Computed values

tetragonal ordered Sc0.25In0.25Ga0.5N (I-4, no. 82)
functional: PET-MAD-S 1.6 (machine-learned potential)
volume per atom: 13.1 Å³/atom

hexagonal BN, uniaxial [1-100] strain of +2.4%
functional: r2SCAN+rVV10
volume per atom: 8.9 Å³/atom
experimental value: unstrained BN (P63/mmc): volume 9.04 Å³/atom (diffraction)

SrLaIr (P3m1)
functional: SOGGA
near-Fermi-level density of states (DOS, window half-width ≈ 0.2 eV): 0.458 states/eV per atom
polarization-averaged intraband plasma energy: 2.356 eV
intraband plasma energy for polarisation parallel to the basal plane: 2.356 eV
bulk resistivity × MFP, directional mean: 37.21 10⁻¹⁶ Ω m²
ab-plane ρ × λ: 38.16 10⁻¹⁶ Ω m²
c-axis resistivity scaling figure of merit (ρ0λ): 35.44 10⁻¹⁶ Ω m²

monoclinic Na4AuIBrCl (P2/m, no. 10), uniaxial [001] strain of +0.8%
functional: HSE06 hybrid DFT
calculated bandgap energy: 2.85 eV

tetragonal TiVW2 (P4/mmm, no. 123)
functional: LAK
near-Fermi-level density of states (DOS, window half-width ≈ 0.2 eV): 1.246 states/eV per atom
Fermi-surface average of vF: 4.264 10⁵ m/s

orthorhombic ScVO2Cl2 (Pmm2, no. 25)
functional: MS1
net spin moment: 0.33 Bohr magnetons per atom

InAu2Sb (Pmmm)
functional: OFR2
E_form: -0.13 eV atom⁻¹

rhombohedral ordered Ga0.6Al0.4As0.8Sb0.2 (R3m, no. 160)
functional: GFN1-xTB (tight binding)
second-order elastic constant C44: 22.90 GPa
VRH Poisson's ratio: 0.321
Vickers hardness predicted by an empirical model: 3.641 GPa
aggregate compressional wave velocity VP: 4.392 km s⁻¹
shear sound speed (polycrystalline): 2.257 km s⁻¹
ΘD (elastic): 260.9 K

RuRhInSn (F-43m)
functional: SOGGA11
volume per atom: 17.2 Å³/atom

tetragonal ordered MgSe0.5Te0.5 (P4/mmm, no. 123)
functional: HSE06 hybrid DFT
calculated minimum vertical band gap: 1.652 eV

NbPt3 (P4/mmm)
functional: optB88-vdW
remark: without LO-TO splitting
highest-frequency Γ mode without LO–TO splitting: 228 cm⁻¹

Mg2SnS3O (Cm)
functional: PET-OMAD-S (machine-learned potential)
lowest zone-center optical phonon frequency (negative if imaginary): 80.21 cm⁻¹

rhombohedral Ga7P2As3Sb2 (R3m, no. 160)
functional: GFN1-xTB (tight binding)
remark: without LO-TO splitting
highest-frequency Γ mode without LO–TO splitting: 319 cm⁻¹

CaBi2O6 (P-31m), -1% biaxial strain in the (0001) plane
functional: r2SCAN meta-GGA
E_strained − E_unstrained: 2.247 meV per atom
average in-plane stress (σxx + σyy)/2 (tensile > 0): -2.458 GPa

stannite Cu2CdSiTe4 (I-42m), +1.5% biaxial strain in the (001) plane, other dimensions held
functional: GW (G0W0 from PBEsol)
calculated minimum vertical band gap: 0.784 eV

monoclinic RbK2InCl4 (P2/m, no. 10)
functional: DFT (PBEsol)
lowest zone-center optical phonon frequency (negative if imaginary): 34.75 cm⁻¹